DFT results

LiScAgAl (space group I-4m2, #119) was studied in DFT-r2SCAN, where its atomic volume equals 16.8 Å3/atom.
Within DFT-PBEsol, Ba2GaO3Cl (space group P4/nmm, #129) (using the Ba2InO3Cl cell parameters) is found to have a lowest ω_opt(Γ) (< 0 if imaginary) of -120.5 cm⁻¹, an orientationally averaged electronic relative permittivity ε_r,∞ of 4.420, an orientationally averaged refractive index in the long-wavelength limit of 2.102 and a double refraction (n_e − n_o) of -0.134.
MgWRh2 (space group P4/mmm, #123) (+3% isotropic strain within the (100) plane) was studied in TASK (remark: doubtful), where its average electron speed at the Fermi level equals 5.362 10⁵ m/s.
Within DFT-PBEsol, Sc3Ge (space group Pm-3m, #221) (remark: doubtful) is found to have a bulk resistivity at room temperature of 95.9 uOhm cm.
Within DFT-HSE06, wurtzite CdTe (space group P63mc) (at 4 GPa) is found to have a calculated direct gap E_g,dir of 1.846 eV. Experiment gives CdTe (P63mc) a band gap of 1.47 eV (film, UV-Vis absorption).
Within DFT-PBEsol, MgAl2GeN4 (space group Pm, #6) (remark: without LO-TO splitting) is found to have a highest Γ-point phonon frequency of 830 cm⁻¹.
Within DFT-PBEsol, SrCu2Si2 (space group I4/mmm) is found to have a basal-plane resistivity due to electron-phonon scattering at 300 K of 11.32 uOhm cm, a phonon-limited resistivity along the c axis at 300 K of 7.352 uOhm cm, a λ_ep of 0.280 and an electronic MFP λ_e (T = 300 K) of 13.11 nm.
InGa5BP7 (space group R3m, #160) was studied in DFT-r2SCAN, where its density ρ equals 4.141 g/cc, its average distance from each atom to its closest neighbor equals 2.293 angstrom, its a equals 3.816 angstrom, its lattice constant c equals 65.92 angstrom and its d_avg (P site to first-shell neighbours) equals 2.345 angstrom.
LaZnPO (space group P4/nmm) was studied in AM05, where its calculated band-gap energy equals 0.61 eV. When it is measured, the band gap is 1.5 eV (approximate).
Lu4NO3 (space group Pm-3m, #221) (using the Sc4NO3 cell parameters) was studied in DFT-r2SCAN, where its density of states N(E) averaged over approximately E_F ± 0.2 eV equals 0.214 states/eV per atom.
Within MS1, CsBeBr3 (space group Cmc21, #36) is found to have an atomic volume of 36.6 Å3/atom.
BeLi2SiTe4 (space group I-4, #82) was studied in DFT-PBEsol, where its calculated band-gap energy equals 1.36 eV.